DFT results

[SevenNet-l3i5 (machine-learned potential)] Hf4WC2N3 in I4mm: single-crystal elastic constant C11 = 444.1 GPa, single-crystal elastic constant C12 = 260.9 GPa, single-crystal elastic constant C13 = 169.2 GPa, single-crystal elastic constant C33 = 30.60 GPa, single-crystal elastic constant C44 = 24.62 GPa
[DFT (PBEsol)] HfZr3Mo2Si4 in Immm: cell volume per atom = 16.6 Å^3/atom
[DFT (PBEsol)] V3CoNi3Si5 in R3m: formation energy from the elements = -0.33 eV per atom
[HSEsol] 1T-Nb2CS2 in P-3m1, at 1.5 GPa: average DOS within approximately ±0.2 eV of the Fermi level = 0.229 states/eV per atom
[vdW-DF3-opt1] Pd7AuIn4 in P-6m2: cell volume per atom = 16.8 Å^3/atom
[DFT (r2SCAN)] La3TaS7 in Cmcm: mass density = 5.097 g cm⁻³, mean nearest-neighbour distance = 2.602 Å, lattice parameter a = 13.47 Å, cell parameter along the b axis = 8.657 Å, unit-cell parameter c = 9.184 Å, average distance from the S site to the atoms in its nearest-neighbour shell = 2.667 Å
[DFT (r2SCAN)] CaV2O6 in P4/mmm: cell volume per atom = 11.3 Å^3/atom
[hybrid DFT (HSE06)] Pb2Nb2O7 in C2/m: calculated VBM–CBM gap = 3.71 eV
[mBEEF] CdS in P3m1: cell volume per atom = 25.8 Å^3/atom [measured: CdS (F-43m): volume 24.81 Å³/atom (diffraction)]
[DFT (PBEsol)] Nb2N in P4_2/mnm: average DOS within approximately ±0.2 eV of the Fermi level = 0.711 states/eV per atom
[HSE06+D3] NOClF4 in I4cm: calculated direct gap E_g,dir = 3.646 eV
[PET-OMat-S (machine-learned potential)] Ru3NiAl6 in Amm2: Hill-averaged shear modulus G_H = 84.65 GPa, Hill Young's modulus E_H = 216.7 GPa, VRH Poisson's ratio = 0.280, speed of sound (longitudinal, polycrystalline) = 6.581 km/s, polycrystalline transverse sound velocity = 3.640 km/s, Debye temperature from elastic constants = 505.7 K
[SCAN+rVV10] CdCl2-type CoCl2: largest single-site spin moment (m_max) = 2.634 μ_B [measured: ordered moment 3.1 μB (rhombohedral, for Co, neutron diffraction)]
[BEEF-vdW] Nb2TaC2 in C2/c: formation energy from the elements = -0.60 eV per atom
[hybrid DFT (HSE06)] MnFe3C4 in Pmm2 (remark: doubtful: it includes the strain energy of another functional's geometry): formation energy from the elements = 1.44 eV per atom
[WC] Cs4Cu2PBi in Amm2 (remark: doubtful: it includes the strain energy of another functional's geometry): formation energy from the elements = -0.27 eV per atom